K5Li2PrF10 (Pnma): calculated and measured properties

Volume: measured: 15.47 Å³/atom (295 K, diffraction) | calculated: r2SCAN 15.26 Å³/atom